Simulation summary

magnesium vanadium oxide MgVO₃ (Cmcm), (110) surface, 4.7 Å thick by GGA-PBEsol → ionization energy 4.65 eV
Ruddlesden-Popper Sr₃Mn₂O₇ by HSE (remark: not the ground state) → calculated widest gap near the Fermi level 0.847 eV, calculated gap between filled and empty levels 0.847 eV, largest spin moment on one atom 2.668 μB
Cs2PdHgCl6 (I4/mmm), (100) surface, 11.1 Å film by GGA-PBEsol → surface energy 0.17 J/m2
Bi-Pd compound Bi₂Pd (Pa-3), Va_{Bi} (q = 0), 24-atom simulation cell by r²SCAN → density of states within about 0.4 eV of the Fermi level 0.493 states/eV per atom
lanthanum yttrium aluminum carbide LaY₂AlC (P4/mmm) by TM → density of states within about 0.4 eV of the Fermi level 0.571 states/eV per atom
MnFe5Ni4 (P4mm) by SevenNet-l3i5 (machine-learned potential) → lowest optical phonon at the zone centre (negative if imaginary) 66.99 cm⁻¹
Ca2FeSbO6 (P21/c) by r²SCAN (remark: not the ground state) → largest spin moment on one atom 4.070 μB
La-Ir-Au-Al compound La₂IrAu₃Al₄ (P-4m2), Al_{Au} (q = 0) (5-fold site), 30-atom supercell, elemental reference states by TM (remark: doubtful: it includes the strain energy of another functional's geometry) → formation energy 0.76 eV
Rh-Co-Ru-Ti compound Rh₃CoRu₃Ti (Pmm2) by GGA-PBEsol → formation energy -0.11 eV/atom
Ti-Zn-Al compound Ti₅Zn₄Al (P4/mmm), (101) surface, 8.3 Å thick by HSE (remark: doubtful: it includes the strain energy of another functional's geometry) → surface energy 2.07 J/m2
Gd2CoAl4Ge2 (I4/mmm), (001) surface, 9.7 Å film by HSE (remark: doubtful) → spin polarisation near the Fermi level 62.33 %
L10 AuCu (P4/mmm), Co_{Au}, on 1 of 16 sublattice sites by BEEF-vdW → density of states within about 0.4 eV of the Fermi level 0.351 states/eV per atom, spin polarisation near the Fermi level -22.25 %, net spin moment of the cell 1.376 μB, largest spin moment on one atom 1.531 μB
cesium plutonyl chloride (Cs₂PuO₂Cl₄) (C2/m), N_{O}, N doping level: 25% by GGA-PBEsol → net spin moment of the cell 3 μB, largest spin moment on one atom 1.638 μB
Pd-Sn compound Pd₅Sn, (110)-oriented slab, film thickness ~9 Å, {111}-oriented with respect to the parent cubic axes, Ni in place of the outermost Pd by HSE → calculated band gap 0.00 eV
PtNiCu6 (C2/m), (010) surface, 9.1 Å film by GGA-PBEsol (remark: doubtful) → density of states within about 0.2 eV of the Fermi level 0.549 states/eV per atom
Ag3Te (P63/mmc), (10-11) surface, 10.6 Å film by optB86b-vdW (remark: doubtful: it includes the strain energy of another functional's geometry) → surface energy 0.42 J/m2
Ba-Ag-Al compound BaAg₂Al₂ (I4/mmm) by LDA → density of states within about 0.2 eV of the Fermi level 0.575 states/eV per atom
Hf-Ta-Mn compound Hf₃TaMn₄ (P4/mmm), (110) surface, 8.7 Å thick by GGA-PBEsol → net magnetic moment 0.59 μB/atom
cesium cobalt selenide CsCo₂Se₂ (I4/mmm) by GGA-PBEsol → density of states within about 0.4 eV of the Fermi level 0.864 states/eV per atom, spin polarisation near the Fermi level 23.56 %, largest spin moment on one atom 0.747 μB; vs measured: ordered moment = 0.772 μB (single crystal, for Co, 10 K, single-crystal neutron diffraction)
titanium niobium silicide Ti₂NbSi₆ (C222), (001) surface, 6.6 Å thick by GGA-PBEsol → density of states within about 0.2 eV of the Fermi level 0.972 states/eV per atom
AuBO₂ (C2/c) by N12 (remark: doubtful: it includes the strain energy of another functional's geometry) → formation energy -1.36 eV/atom
Ru-Pt-Pd compound RuPt₄Pd (P4/mmm) by HSE (remark: doubtful: the cells may be in different spin or electronic states, so their differences needn't come from the stated change) → volume 14.7 Å³/atom
Ca-Mg-Zn compound Ca₂MgZn₃ (P6₃/mmc), Cd_{Mg}, on 1 of 6 sublattice sites by LDA (remark: doubtful: it includes the strain energy of another functional's geometry) → substitution energy -0.50 eV
Pb₆Se₅Te (Pmmm), Va_{Pb} (q = 0) (site 4 of 4), 24-atom supercell, elemental reference states by LDA (remark: doubtful: it includes the strain energy of another functional's geometry) → formation energy 2.66 eV
W-Pd-Pt compound WPd₂Pt₆ (Immm) by PET-OMAD-S (machine-learned potential) → shear modulus (Hill average) 84.72 GPa, Young's modulus (Hill average) 228.7 GPa, highest zone-centre vibration of the computed cell 196.2 cm⁻¹, energy of mixing from WPt8 and WPd8 in the I4/mmm structure -13.40 meV/atom, Poisson's ratio (Hill average) 0.350, longitudinal speed of sound in a polycrystal 4.341 km/s
Ga₄B₂As₅Sb (P3m1), Sn_{As} (site 4 of 5), Sn doping level: 20% by optB88-vdW → calculated gap between filled and empty levels 0.000 eV
AgGaP2Se4S2 (C2) by rev-vdW-DF2 → onset of strong absorption (10 per μm) 1.986 eV, reflectance at 589 nm 36.48 %, refractive index at 589 nm 3.928, extinction coefficient at 589 nm 0.672, refractive index at 193 nm 2.237, extinction coefficient at 193 nm 2.330
TiMo6Al (C2/m) by AM05 → density of states within about 0.4 eV of the Fermi level 0.729 states/eV per atom
Sr-Mg-Zn compound SrMg₈Zn₄ (C2/m), Mg_{Zn} (q = 0), 26-atom supercell, elemental reference states by GGA-PBEsol → formation energy 0.34 eV
hafnium titanium chromium nitride Hf₂TiCrN₄ (I-4m2), (100) surface, 6.6 Å thick by HSE03 (remark: doubtful) → spin polarisation near the Fermi level -35.69 %
Hf-V-Zn compound Hf₆VZn₅ (Cmmm), (010) surface, 6.9 Å thick by PBEsol+DMFT → largest lasting moment of a d shell in the paramagnet 0.318 μB, largest instantaneous moment of a d shell 1.825 μB, mass enhancement of the quasiparticles 1.035
PdTa2Te6 (C2/m), neutral Te vacancy (site 1 of 3), 27-atom cell by HSE12s → density of states within about 0.4 eV of the Fermi level 0.326 states/eV per atom